Calculated properties

Ag2BaGeS4 (I-42m)
functional: r²SCAN
electronic part of the relative permittivity at the r²SCAN level: 6.18

B2Be3Mn2 (C2/m)
functional: r²SCAN
ΔHf: -0.3 eV atom⁻¹

sodium germanate (Cmc2_1)
functional: r²SCAN
ΔHf: -1.9 eV atom⁻¹

Fe13Ge2 (P-1), (110) facet
functional: r²SCAN
surface energy: 2.1 J m-2

CdFe2 (Fd-3m), (100) facet
functional: r²SCAN
surface energy: 1.5 J m-2

Y2(SeO3)2(SeO4) (C2/c)
functional: HSE06
magnetic moment per atom: 0.0 μ_B/atom

MoRhP (Pnma)
functional: r²SCAN
shear modulus μ: 111 GPa
elastic modulus: 290 GPa

Cu4ScSn (F-43m)
functional: r²SCAN
crystal density: 7.95 g/cm³
energy above the lowest-energy combination of other phases: 98 meV/atom
cohesive energy of the solid: 4.02 eV atom⁻¹
total density of states (TDOS) at EF: 0.64 per eV per atom

N4Ti6Zn (P6_3/mmc), (0001) facet
functional: r²SCAN
surface energy: 1.4 J m-2

Fe2AlB2 (Cmmm)
functional: PBEsol+DMFT at 600 K with a fixed double counting, paramagnetic
energy gap from paramagnetic DMFT: 0.0 eV
DMFT mass enhancement: 2.37
coefficient of the T-linear electronic heat capacity per formula unit in DMFT: 28.3 mJ/(mol K²)
maximum root-mean-square z component of the instantaneous local moment in DMFT: 1.81 μB
maximum persistent local magnetic moment along one axis in the paramagnetic state (DMFT): 0.76 μB
experiment: band gap 0 eV (metallic, no gap)

Cu2GeMgTe4 (I-42m), (110) facet
functional: r²SCAN
remark: may be polar
surface energy: 0.4 J m-2

BCa3O3P (P6_3/mmc)
functional: r²SCAN
crystal density: 2.66 g/cm³
energy above the lowest-energy combination of other phases: -13 meV/atom
cohesive energy of the solid: 5.65 eV atom⁻¹

S4SeZn5 (P3m1)
functional: HSE06, with r²SCAN's spin-orbit correction
calculated cell absorber Eg: 2.68 eV

In2CrS4 (Imma)
functional: r²SCAN
remark: the magnetic order is undecided
largest atom-resolved magnetic moment: 3.32 μB
μ_0M_s: 0.00 T
magnitude of the spin polarization at the Fermi level: 0.00 %
E(lowest non-FM order) − E(FM): -3 meV per magnetic atom

AsInTeZn (R3m)
functional: G0W0 from HSE06
minimum direct G0W0 band gap (HSE06 starting point): 1.31 eV
excess of the smallest direct quasiparticle bandgap over the fundamental one in one-shot GW from HSE06: 0.00 eV

ilmenite-type zinc metagermanate
functional: DD-r²SCANH with spin-orbit coupling
Eg^dir − Eg (DD-r2SCANH): 0.19 eV